Formula & Space group & Case & Theory & Remark & Calculated E$_{gap}$ [eV] & observed \\
\hline
ScAlCO & P6$_{3}$mc, No. 186 & - & evGW0@r²SCAN & - & 2.7 & - \\
Sn$_{2}$Pb$_{2}$S$_{2}$TeSe & Pm, No. 6 & - & GW (G0W0@PBEsol) & - & 1.0 & - \\
GaAl3P3Sb & Cm & at 2 GPa & MN12-SX & - & 1.1 & - \\
Al$_{4}$N$_{3}$P & P$\bar{4}$3m, No. 215 & (001) plane strained biaxially by +1.5% & r²SCAN & doubtful: the gap is so narrow that the bands may be crossed or inverted & 0.0 & - \\
Ga$_{4}$PSb$_{3}$ & Cm, No. 8 & -2.4% biaxial (001) strain at constant perpendicular cell length & HSE & doubtful & 0.2 & - \\
BaPbWO6 & P312 & at 4 GPa & HSE & - & 2.7 & - \\
orthorhombic NiSi & Pnma, No. 62 & (001) plane strained biaxially by +1.5% & GGA-PBEsol & - & 0.0 & unstrained NiSi (Pnma): band gap 0 eV (a metal, no gap) \\
Mg$_{2}$Pb$_{3}$S$_{3}$Se$_{2}$ & R$\bar{3}$m, No. 166 & - & HSE & - & 1.0 & - \\
BeZn$_{2}$CdS$_{4}$ & P$\bar{4}$2m, No. 111 & lattice fixed to that of BeZn$_{2}$CdSe$_{4}$ & evGW0@r²SCAN & - & 3.0 & - \\
HfZrSnSe6 & R3 & - & HISS+SOC & - & 0.8 & - \\
Cu2Sb-type MnAlGe & P4/nmm & at 20 GPa & TM & - & 0.0 & MnAlGe (P4/nmm) at ambient pressure: band gap 0 eV (metallic, no gap) \\
YNi$_{2}$Al & P6$_{3}$/mmc, No. 194 & lattice fixed to that of ScNi$_{2}$Al & GGA-PBEsol & - & 0.0 & - \\
AlGa$_{2}$P$_{2}$Sb & Cm, No. 8 & (100) plane strained biaxially by +2% & TPSSh & - & 1.4 & - \\
TiGe & P-6m2 & - & GGA-PBEsol & - & 0.0 & - \\
BaPtSn$_{2}$Si & I4mm, No. 107 & - & HSE & - & 0.0 & - \\
RbKCdS$_{2}$ & I$\bar{4}$m2, No. 119 & - & HSE & - & 2.0 & - \\
HfNbV4 & F-43m & - & LDA (VWN) & - & 0.0 & - \\
AgCuZn$_{2}$ & P6$_{3}$/mmc, No. 194 & lattice fixed to that of MgCuZn$_{2}$ & HSE & - & 0.0 & - \\
ScPtZn & P$\bar{6}$2m, No. 189 & - & HISS+SOC & - & 0.0 & - \\
BaHfIrAl & F-43m & - & HSE & doubtful: two programs disagree under PBEsol & 0.5 & - \\
wurtzite CdS & - & - & WC & - & 1.2 & band gap 2.5 eV (298 K) \\
Ba3Sb2O8 & R-3m & +2.4% biaxial strain in the (0001) plane & HSE & - & 4.6 & - \\
RbTlO2 & R3m & - & r²SCAN & - & 1.3 & - \\
GeSnSSe & Cm & - & HSE & doubtful: it relaxed to a cell whose proportions differ from the given one's by over 8% & 1.5 & - \\